Mg4SnZnO6 [P2/m, no. 10] (under 2 GPa) was studied in PBEsol, where its calculated direct band gap equals 1.276 eV.

ordered Mg0.5Zn0.5Ga2O4 [F-43m, no. 216] was studied in PBE, where its electron band mass equals 0.25 m_e.

ZrTaSi2 [Pmmm, no. 47] was studied in PBE, where its calculated Eg equals 0.00 eV.

Na4RuIrO6 [C2, no. 5] was studied in SevenNet-l3i5 (machine-learned potential), where its mean atomic volume equals 11.7 Å3/atom.

Within PBEsol, Na2CuNbO4 [P-6m2, no. 187] (remark: doubtful: it includes the strain energy of another functional's geometry) is found to have an E_form of -1.61 eV/atom.

A sheet of CdF2 (cadmium difluoride) was studied in PBEsol, where its electron affinity χ equals 4.87 eV.

Within MACE-MPA-0 (machine-learned potential), Cd2In2O5 [P63/mmc, no. 194] is found to have a lowest zone-center optical phonon frequency (negative if imaginary) of 20.72 cm-1.

γ-elemental iron was studied in r²SCAN (remark: not the ground state), where its density of states N(E) averaged over approximately EF ± 0.2 eV equals 0.664 states/eV per atom, its mean Fermi speed equals 4.962 10⁵ m/s, its spin polarisation near the Fermi level equals -65.02 % and its maximum spin magnetic moment on a single atom equals 2.846 Bohr magnetons. Experiment gives it an ordered moment of 0.7 μB (γ (fcc), for Fe, approximate, metastable γ-Fe at low temperature).

LiYS2 [R-3m, no. 166] was studied in PBEsol, where its arithmetic mean of the Voigt and Reuss shear moduli equals 32.70 GPa, its Hill Young's modulus EH equals 81.25 GPa, its C11 equals 120.0 GPa, its C12 equals 33.06 GPa and its C13 equals 25.39 GPa.

Within PBEsol, MnS2 [Fd-3m] (spins alternating (001) planes) is found to have a magnetization M of 0.00 Bohr magnetons per atom.

Within LDA, Cu (copper) is found to have a density of states N(E) averaged over approximately EF ± 0.2 eV of 0.299 states/eV per atom and a mean Fermi speed of 10.87 10⁵ m/s.

Within r²SCAN, TaN (tantalum(III) nitride) [I41md, no. 109] (-2% (001) biaxial strain) is found to have a mean atomic volume of 10.5 Å3/atom. Experiment gives unstrained TaN (P6/mmm) a volume of 11.31 Å³/atom (diffraction).

MgZnTe2 [P3m1] (+1.5% biaxial strain in the (11-20) plane) was studied in PBEsol (remark: without LO-TO splitting), where its highest phonon wavenumber at q = 0 (without LO–TO splitting) equals 255 cm-1.

3R-MoSSe [R3m] was studied in optB88-vdW (remark: without LO-TO splitting), where its highest phonon wavenumber at q = 0 (without LO–TO splitting) equals 420 cm-1. As measured, MoSSe (P3m1) has a highest zone-centre phonon of 442 cm⁻¹ (film, 1 layer, 10 K, Raman).

Within PBE+D3, ordered Sn1.5Ge0.5C [Imm2, no. 44] is found to have a density of states N(E) averaged over approximately EF ± 0.2 eV of 0.081 states/eV per atom, an arithmetic mean of the Voigt and Reuss shear moduli of 55.03 GPa and a Hill Young's modulus EH of 134.8 GPa.

Na4GeCS6 [Cm, no. 8] was studied in PBE, where its average high-frequency dielectric constant equals 3.996 and its mean long-wavelength refractive index equals 1.999.

cubic perovskite barium metatitanate (+2.4% (001) biaxial strain) was studied in PBE, where its energy relative to the unstrained structure equals 13.36 meV per atom and its mean in-plane stress σ∥ (positive = tensile) equals 6.558 GPa.

Within PBE, a sheet of SnSO4 (+0.5% biaxial strain in its plane) is found to have an electron affinity χ of 3.51 eV.

Within LDA, zinc blende Sn0.5Ge0.5 is found to have a mean atomic volume of 27.2 Å3/atom.

ordered In0.5Ga0.5AlO3 [Cm, no. 8] (-1.5% (010) biaxial strain) was studied in PBEsol, where its unit cell dimension a equals 12.14 Å, its lattice constant b equals 3.099 Å, its lattice constant c equals 5.805 Å, its ρ_calc equals 5.229 g/cm³, its ⟨dNN⟩ equals 1.838 Å and its shortest Al–X distance (X in the first shell) equals 1.758 Å.

Within r²SCAN, HgIn [R-3m] (-1.2% biaxial strain in the (0001) plane) (remark: doubtful: the k-mesh, or the interpolation on it, may be too coarse) is found to have a relative change in the (0001) interplanar spacing of 0.984 %.

TeF4 (tellurium(IV) fluoride) [P212121, no. 19] was studied in LDA, where its electron band mass equals 1.16 m_e.

Within r²SCAN, MgCd2 [Fd-3m, no. 227] (at the lattice parameters of MgZn2) is found to have a K0 of 230 GPa.

Pb4SnSeTe4 [Imm2, no. 44] (under uniaxial strain of +2.4% in the [001] direction, other dimensions fixed) was studied in PBE, where its calculated Eg equals 0.51 eV.